Q: What does DFT-PBEsol give for the La4Cu (121) surface in I4/m?
A: The work function is 3.00 eV.

Task: estimate the DFT-HSE06 result for Hg2ZnS3 in Cc.
Answer: volume 23.7 Å³/atom

Q: What does r2SCAN+rVV10 give for Cd4Te3Se in Pmm2?
A: The density is 5.74 g/cm³, the energy above competing phases is 8 meV/atom and the cohesive energy is 2.49 eV/atom.

Task: estimate the DFT-r2SCAN result for CaAlO(BO3) in Cccm (non-spin-polarized).
Answer: volume 13.0 Å³/atom
Experiment gives CaAlO(BO3) (Ccc2) a volume of 12.89 Å³/atom (diffraction).